Li₄CoF₇ [F4̄3m] by r2SCAN (remark: doubtful: it includes the strain energy of another functional's geometry) -> formation energy -2.73 eV/atom
Ba₄SnZr₅O₁₅ [Cmmm] by PBE -> formation energy -3.09 eV/atom
GeSnS₃Se [P3m1] by PBE+D3(BJ) -> formation energy -0.37 eV/atom
Y₅GaN₆ [P6̄m2] by AM05 (remark: doubtful: it includes the strain energy of another functional's geometry) -> formation energy -1.52 eV/atom
Pt₃NiSi₄ [Pm] by SCAN (remark: doubtful: it includes the strain energy of another functional's geometry) -> formation energy -0.75 eV/atom
TaNb3CP3 [R3m] by MACE-MPA-0 (machine-learned potential) -> formation energy -0.59 eV/atom
L12 AuCu3 [Pm-3m] by MACE-MPA-0 (machine-learned potential) -> formation energy -0.03 eV/atom [experiment: formation enthalpy = -28.45 kJ/mol (quoted from Orr)]
KAgO [F4̄3m] by SevenNet-0 (machine-learned potential) -> formation energy -0.39 eV/atom
TiNbCN [P4/mmm] by PET-OMat-S (machine-learned potential) -> formation energy -1.02 eV/atom
indium trichloride, ultrathin sheet by rSCAN (remark: doubtful: it includes the strain energy of another functional's geometry) -> formation energy -1.39 eV/atom
BiS2 [P-3m1] by r2SCAN+D4 (remark: doubtful: it relaxed to a cell whose proportions differ from the given one's by over 8%) -> formation energy -0.15 eV/atom
ScCu₂AlO₄ [P3̄m1] by PBEsol -> formation energy -2.23 eV/atom
SnPb₃Se₄ [Pm3̄m] by LDA -> formation energy -0.47 eV/atom
SrAl₂HfO₆ [P4/mmm] by PBE -> formation energy -2.92 eV/atom
MnP-type cobalt monoarsenide by WC (remark: doubtful: it includes the strain energy of another functional's geometry) -> formation energy -0.30 eV/atom [experiment: formation enthalpy = -13.6 kcal/mol (CoP type, 298 K)]
Mg₃Cd₅Te₈ [Amm2], Amm2 order with 54% unlike pairs by PET-MAD-S 1.6+D3(BJ) (machine-learned potential) -> formation energy -0.74 eV/atom
tetragonal NbRu by PBE (remark: doubtful: it includes the strain energy of another functional's geometry) -> formation energy -0.19 eV/atom
YMn₃Hf₃Ge₆ [P6mm] by r2SCAN (remark: doubtful: it relaxed to a cell whose proportions differ from the given one's by over 8%) -> formation energy -0.34 eV/atom
CsAlSeTe [Fmmm] by PBEsol -> formation energy -1.01 eV/atom
Na2MnGeO4 [Pc] by PBE+U -> formation energy -2.12 eV/atom
V₃PtB₃ [Cmcm] by PBE -> formation energy -0.62 eV/atom
Sn₂S₂SeTe [P3m1], P3m1 order with 30% unlike pairs by PBE+D3(BJ) -> formation energy -0.34 eV/atom
yttrium orthoniobate [P4̄m2] by PBE -> formation energy -2.96 eV/atom
V2Mn3CoGa2 [R3m] by PBEsol -> formation energy -0.31 eV/atom